DFT results

Task: estimate the revPBE result for ordered AlP0.5Sb0.5 [R3m, No. 160] (remark: doubtful: the differences between the cells may be largely numerical noise or rounding).
Answer: orientationally averaged effective hole mass (harmonic average) 0.224 mₑ

Task: estimate the PET-OMat-S (machine-learned potential) result for NbMoSi4 [Cmmm, No. 65].
Answer: formation energy from the elements -0.46 eV per atom

Task: estimate the DFT-PBE result for Ga3AlN4 [Pmc21] (+1.5% uniaxial strain along [100]).
Answer: atomic volume 11.6 Å3/atom

Q: What does DFT-PBEsol give for YSc2Ga2N5 [R-3m, No. 166] (keeping the YSc2In2N5 lattice)?
A: The mean nearest-neighbor separation is 2.292 angstrom and the mean distance between the gallium site and the 6 closest atoms is 2.267 angstrom.

Task: estimate the DFT-PBEsol result for MnPC [Pmm2, No. 25].
Answer: total magnetic moment per atom 0.94 Bohr magnetons per atom

Task: estimate the DFT-PBE result for ordered InGa0.5Al0.5Se3 [R3, No. 146].
Answer: atomic volume 24.1 Å3/atom

Task: estimate the SevenNet-l3i5 (machine-learned potential) result for NiFe7N2 [P4/mmm, No. 123].
Answer: lowest ω_opt(Γ) (< 0 if imaginary) 25.03 cm^-1

Q: What does DFT-PBE give for Rb3K3Cu2O2 [P-4m2]?
A: The atomic volume is 33.3 Å3/atom.

Q: What does DFT-r2SCAN give for B2 CoGa (-1.5% equibiaxial strain in (001))?
A: The density of electronic states g(E) within roughly 0.2 eV on either side of the Fermi level is 0.538 states/eV per atom, the ⟨v_F⟩ is 2.929 10⁵ m/s, the ΔE vs. the undeformed cell is 3.582 meV atom⁻¹ and the direction-averaged in-plane stress σ_ip (positive for tension) is -2.491 GPa.

Experimentally, BaSi2 (P4132) has a = 6.715 Å (cubic SrSi2 type, metastable phase). Experimentally, BaSi2 (orthorhombic BaSi2 type, Pnma) has a density of 3.68 g/cm³.
Q: What does DFT-PBE give for SrSi2-type BaSi2?
A: The crystallographic density D_x is 4.172 g/cm³, the mean nearest-neighbor separation is 2.772 angstrom, the cell length a is 6.754 angstrom and the mean distance between the barium site and the 8 closest atoms is 3.406 angstrom.

Experimentally, BN (P63/mmc) has a highest zone-centre phonon of 1367 cm⁻¹ (hexagonal, AA' stacking, infrared spectroscopy).
Q: What does rev-vdW-DF2 give for h-BN (remark: without LO-TO splitting)?
A: The highest Γ-point phonon frequency is 1346 cm^-1.

Q: What does DFT-PBEsol give for Ca3Cu2O4Cl2 [I4/mmm] (-2.4% uniaxial strain along [001])?
A: The density of electronic states g(E) within roughly 0.4 eV on either side of the Fermi level is 0.144 states/eV per atom, the ΔE vs. the undeformed cell is 1.748 meV atom⁻¹ and the uniaxial tensile stress (negative in compression) is -1.856 GPa.

Q: What does vdW-DF-cx give for AgCo2 [P-3m1]?
A: The atomic volume is 12.8 Å3/atom.

Q: What does WC give for Ca2AuN [Fm-3m, No. 225] (remark: doubtful: the gap is so narrow that the bands may be inverted)?
A: The conduction-band effective mass is 0.15 mₑ.

Task: estimate the SCAN result for RuPt2Ni [P4/mmm, No. 123] ([110] axis strained uniaxially by -1.2%).
Answer: atomic volume 13.2 Å3/atom

Task: estimate the PBE+U result for SrV2TlO6 [P4/mmm].
Answer: total magnetic moment per atom 0.12 Bohr magnetons per atom